DFT results

1. hexagonal close-packed strontium: CHGNet 0.3.0 (machine-learned potential) average volume per atom 54.8 Å^3/atom [experimental value: Sr (Fm-3m): volume 56.32 Å³/atom (diffraction)]
2. TiPt3Si3Ge [No. 6]: DFT-PBEsol average volume per atom 15.4 Å^3/atom
3. CaH12O6Br2 [No. 150]: DFT-PBEsol average volume per atom 10.4 Å^3/atom [experimental value: volume 11.04 Å³/atom (diffraction)]
4. 211 MAX phase Nb2AlC, -1.5% biaxial strain in the (0001) plane: DFT-PBE lattice strain perpendicular to the (0001) planes 1.200 %
5. Ru2GeSi [No. 4]: SevenNet-l3i5+D3(BJ) (machine-learned potential) average volume per atom 13.5 Å^3/atom
6. CaCu2Si2 [No. 139], at 6 GPa: DFT-PBEsol average DOS within approximately ±0.2 eV of the Fermi level 0.295 states/eV per atom
7. Ti3CN2 [No. 164]: DFT-PBE lattice constant a 3.025 Å, length of lattice vector c 7.409 Å, theoretical density 5.192 g cm⁻³, average distance from each atom to its closest neighbor 2.128 Å, distance from titanium to the closest atom in its first coordination shell 2.123 Å, largest Ti–ligand distance in the first coordination shell 2.162 Å
8. B4 magnesium selenide: DFT-PBE enthalpy of formation -1.26 eV/atom [experimental value: MgSe (Fm-3m): formation enthalpy -293 kJ/mol (powder, tabulated experimental enthalpy)]
9. Pb2Si3C3Sn2 [P3m1]: DFT (LDA) (remark: doubtful: it includes the strain energy of another functional's geometry) enthalpy of formation 0.39 eV/atom
10. Ga3AlP3As [No. 8], +2% biaxial strain in the (001) plane: DFT-PBE harmonic mean of the directional hole effective masses 0.189 m_0, energy relative to the unstrained structure 7.229 meV atom⁻¹, mean in-plane stress σ∥ (positive = tensile) 2.724 GPa
11. WMoSe6 [No. 123]: PET-OMAD-S (machine-learned potential) (remark: without LO-TO splitting) maximum zone-center phonon frequency (no LO-TO splitting) 294 cm⁻¹
12. Fe2Pt3Ni3 [No. 115], -2% biaxial strain in the (001) plane: EAM (force field) average volume per atom 12.0 Å^3/atom
13. P2S5 (phosphorus(V) sulfide) [No. 43]: DFT-PBEsol computed band gap 1.43 eV
14. Ru3Cu3Al2 [No. 166]: DFT (r2SCAN) computed band gap 0.00 eV
15. CuGa5Se8 [No. 111], -2.4% uniaxial strain along [110]: DFT-PBEsol average Poisson strain 0.549 %
16. HfTiS4 [No. 164], +1% biaxial strain in the (0001) plane: r²SCAN+D3(BJ) computed minimum direct energy gap 0.646 eV
17. hexagonal Ni2In [P63/mmc], at 6 GPa: SCAN (remark: doubtful: the average over energy may be far from the value at the Fermi level itself, and can even change the other way) average DOS within approximately ±0.2 eV of the Fermi level 0.592 states/eV per atom
18. ZrV3Si8 [No. 8]: SevenNet-l3i5 (machine-learned potential) average volume per atom 13.9 Å^3/atom
19. TaTi3Si3Ge [No. 6]: r²SCAN+SOC (remark: doubtful: it includes the strain energy of another functional's geometry) enthalpy of formation -0.43 eV/atom
20. Ge2Ga2Se5 [P-3m1]: rVV10 average volume per atom 23.2 Å^3/atom
21. Zr6FeTe2 [No. 189], +2.25% shear strain between [0001] and [11-20]: DFT (LDA) average DOS within approximately ±0.2 eV of the Fermi level 0.900 states/eV per atom
22. antiperovskite Ca3PbO [No. 221]: DFT-PBEsol softest optical mode frequency at q = 0 (negative if unstable) 87.13 cm⁻¹
23. Ta3Sn [No. 221]: PET-OMat-S (machine-learned potential) average volume per atom 18.9 Å^3/atom [experimental value: Ta3Sn (Pm-3n): volume 18.36 Å³/atom (diffraction)]
24. Al2NP [No. 156], -1.2% uniaxial strain along [1-100]: PET-OMAD-S (machine-learned potential) softest optical mode frequency at q = 0 (negative if unstable) 157.0 cm⁻¹
25. Ge2Ti2Te5 [No. 164], -1% uniaxial strain along [11-20]: rev-vdW-DF2 lattice constant a 3.798 Å, length of lattice vector c 18.68 Å, theoretical density 6.291 g cm⁻³, average distance from each atom to its closest neighbor 2.816 Å, distance from germanium to the closest atom in its first coordination shell 2.910 Å, largest Ge–ligand distance in the first coordination shell 2.911 Å
26. ferroelectric LiNbO3 [R3c], started as R3c: HSE06@PBE computed minimum direct energy gap 5.484 eV [experimental value: smallest direct gap 3.8 eV (single crystal, optical absorption)]
27. rock-salt lead monotelluride, +2% biaxial strain in the (001) plane, other dimensions held: DFT-PBEsol computed minimum direct energy gap 0.713 eV [experimental value: unstrained PbTe (rocksalt, Fm-3m): smallest direct gap 0.32 eV (300 K)]
28. GaIn2PAs2 [No. 156]: DFT (r2SCAN) computed minimum direct energy gap 0.405 eV
29. CSiO4 [P21]: DFT-PBE computed band gap 6.43 eV
30. Co (cobalt metal) [No. 225], at 20 GPa: PET-OMat-S (machine-learned potential) average volume per atom 9.5 Å^3/atom [experimental value: Co (Fm-3m) at ambient pressure: volume 11.13 Å³/atom (diffraction)]
31. Pt2Ir2SiGe3 [Pm]: DFT (r2SCAN) enthalpy of formation -0.54 eV/atom
32. CsRbSiBrI5 [No. 44], +2.4% biaxial strain in the (001) plane: DFT-PBEsol (remark: doubtful: the gap is so narrow that the bands may be inverted) harmonic mean of the directional hole effective masses 0.732 m_0